Crystal	Space group	System	Functional	Remark	Volume [Å³ per atom]	measured
SnSi4C5	R3m	-	SevenNet-l3i5 (machine-learned potential)	-	11.6	-
KBSi$_{2}$O$_{6}$	P2$_{1}$2$_{1}$2$_{1}$	-	r2SCAN+D3(BJ)-ATM	-	12.1	volume 12.23 Å³/atom (diffraction)
CdZnSSe	P3m1	biaxially strained by -0.5% in the (0001) plane	LDA	-	22.4	-
ZnAl$_{2}$P$_{2}$I$_{2}$	C2	biaxially strained by +1% in the (001) plane	PBE	-	28.9	-
Sn$_{5}$C$_{3}$Ge$_{2}$	R3m	-	MACE-MPA-0 (machine-learned potential)	-	20.0	-
t-Se	-	-	PET-MAD-S 1.6 (machine-learned potential)	-	31.2	volume 26.10 Å³/atom (diffraction)
ScTaH$_{2}$	Pmmm	biaxially strained by +0.75% in the (001) plane	PBEsol	-	11.3	-
ScGa$_{2}$AlO$_{6}$	R3	-	PBE	-	10.2	-
Fe$_{5}$Co$_{2}$Pt$_{2}$Ni	P4/mmm	ε_[110] = +1%, uniaxial	PBEsol	-	12.0	-
GePb$_{5}$C$_{5}$Sn	Cm	-	PBE+D3	-	20.6	-
ZnSnN2	Pmc21	-	LAK	-	13.9	-
Hg$_{3}$SeTe$_{2}$	P3m1	-	optB88-vdW	-	34.5	-
Rb2MnF6	Fm-3m	-	PBEsol	-	16.8	volume 16.64 Å³/atom (diffraction)
GaAl$_{2}$P$_{2}$Sb	P3m1	-	MS2	-	23.3	-
ScGaB$_{2}$N$_{4}$	Amm2	-	PET-MAD-S 1.6 (machine-learned potential)	-	9.0	-
zinc-blende SiC	-	biaxially strained by +1% in the (001) plane	PBEsol	-	10.5	unstrained SiC (F-43m): volume 10.35 Å³/atom (diffraction)
ScInSiGeO$_{7}$	C2	C2 atomic arrangement with 0% mixed pairs	PBE	-	12.6	-
L11 PtCu	R-3m	biaxially strained by +1% in the (0001) plane	PET-OMAD-S (machine-learned potential)	-	13.5	-
AlSb	F-43m	-	PW91	-	30.5	volume 28.86 Å³/atom (diffraction)
Y2MnFeO6	P-6m2	-	PBEsol	not the ground state	12.2	-
φ-AgIn$_{2}$	I4/mcm	biaxially strained by +0.8% in the (001) plane	PBE	-	23.6	unstrained AgIn2 (I4/mcm): volume 22.17 Å³/atom (diffraction)
Pb$_{6}$HgZnSe$_{8}$	P2/m	-	GFN1-xTB (tight binding)	-	25.1	-
Ruddlesden-Popper Sr$_{2}$SnO$_{4}$	I4/mmm	biaxially strained by +2% in the (001) plane	CHGNet 0.3.0 (machine-learned potential)	-	15.8	-
PtPdCo$_{2}$Si$_{4}$	Pm	-	PBE	-	13.4	-
Mn2CoSn3O9	C2/c	-	PBE+U	-	13.3	-
BaSrTi$_{2}$O$_{6}$	Fm-3m	-	PBE	-	12.7	-
La$_{2}$PbSnS$_{6}$	P2$_{1}$/c	ε_[100] = -3.6%, uniaxial	PBEsol	-	24.1	-
defect chalcopyrite ZnGa$_{2}$S$_{4}$	-	ε_[100] = -1%, uniaxial	r²SCAN	-	20.8	-
Mn2Rh7Cu19	P4/mmm	-	PBE	-	12.8	-
Mg$_{2}$ZnO$_{3}$	P-3m1	biaxially strained by -1% in the (0001) plane	LDA	-	9.0	-
Ge$_{3}$TiO$_{8}$	P2/m	-	r²SCAN	-	9.6	-
MoSeS	P-3m1	+0.8% biaxial strain in the (0001) plane	rev-vdW-DF2	-	19.4	-